First-principles data

With PET-OMat-S (machine-learned potential), we obtain for the hafnium nickel silicide Hf$_3$NiSi$_4$ in Pm a volume of 16.3 Å³/atom.
With GFN1-xTB (tight binding), we obtain for W2Mo2S3Se5 in Pm (+1.2% biaxial strain in the (001) plane) a volume of 18.9 Å³/atom.
Calculations on AlInN2 in R-3m with PBE yield a volume of 10.7 Å³/atom.
With PBEsol, we obtain for the gallium indium aluminum nitride Ga$_2$In$_3$AlN$_6$ in Amm2 a volume of 10.9 Å³/atom.
With PET-OMAD-S (machine-learned potential), we obtain for cubic SrSnO3 in Pm-3m a volume of 13.4 Å³/atom. When SrSnO3 (Pnma) is measured, the volume is 13.13 Å³/atom (diffraction).
With PET-OMAD-S (machine-learned potential), we obtain for the gallium aluminum arsenide Ga$_3$AlAs$_4$ in Pmm2 (+1% [100] uniaxial strain) a volume of 22.9 Å³/atom.
Calculations on the lanthanum iron telluride LaFeTe$_3$ in Pm-3m with SevenNet-l3i5 (machine-learned potential) yield a volume of 25.2 Å³/atom.
With LDA, we obtain for the indium gallium aluminum oxide In$_2$GaAlO$_6$ in Cm (+1.5% [010] uniaxial strain) a volume of 11.1 Å³/atom.